Q: What does BEEF-vdW give for a neutral In antisite on the Au site in BaAuIn<sub>2</sub>Ge (space group #107) (25-atom cell, chemical potentials of the pure elements) (remark: doubtful: it includes the strain energy of another functional's geometry)?
A: The energy of formation is 1.15 eV.

Q: What does HSE06 give for the (100) surface of TiV5 (space group Cmmm) (8.6 Å film)?
A: The work function φ is 4.94 eV.

Task: estimate the r2SCAN result for Au on the In site in Mg<sub>5</sub>Zn<sub>2</sub>In (space group #69) (1 in every 4 substituted).
Answer: substitution energy -1.26 eV

Q: What does HSE12 give for the (110) surface of GeTe2 (space group I-42d) (12.4 Å film)?
A: The calculated electronic band gap is 0.80 eV.
Experiment gives GeTe2 (amorphous) an optical gap of 0.85 eV (film, as-deposited by vacuum evaporation, Tauc plot).

Q: What does PET-OMat-S (machine-learned potential) give for a neutral Y vacancy in Y<sub>2</sub>TiPd<sub>9</sub> (space group #123) (24-atom cell, chemical potentials of the pure elements)?
A: The energy of formation is 5.04 eV.

Task: estimate the HSE06 result for Rb<sub>2</sub>AgTaS<sub>4</sub> (space group #70).
Answer: unit-cell edge length a 6.004 Å, cell parameter along the b axis 13.90 Å, unit cell dimension c 23.92 Å, ρ 3.913 g cm⁻³, average nearest-neighbor distance 2.624 Å and shortest interatomic distance d<sub>min</sub> 2.284 Å
Experiment gives Rb2AgTaS4 (Fddd) a = 5.953, b = 13.56, c = 23.5 Å (diffraction, on the paper's own axes).

Q: What does r2SCAN give for the (100) surface of LaIrSn3 (space group I4mm) (7.1 Å film)?
A: The DOS within ~0.2 eV of E<sub>F</sub> is 0.464 states/eV per atom.

Q: What does PBEsol give for Ge<sub>5</sub>SeS<sub>5</sub> (space group #1)?
A: The average distance d<sub>avg</sub> from S to the 5 nearest atoms is 2.597 Å.

Task: estimate the PBEsol result for the (11-20) surface of RbLaSe<sub>2</sub> (space group #166) (4.4 Å slab).
Answer: electron affinity (EA) 2.09 eV

Q: What does PET-OMAD-S (machine-learned potential) give for Pb on the In site in InGa<sub>4</sub>BAs<sub>6</sub> (space group #115) (1 in every 4 substituted)?
A: The substitution energy is 1.21 eV.

Q: What does PBEsol give for PuNiC<sub>2</sub> (space group #38)?
A: The mean atomic volume is 12.0 Å3/atom.

Task: estimate the rev-vdW-DF2 result for Pd<sub>5</sub>Ag<sub>4</sub>Zn (space group #123).
Answer: DOS within ~0.2 eV of E<sub>F</sub> 0.392 states/eV per atom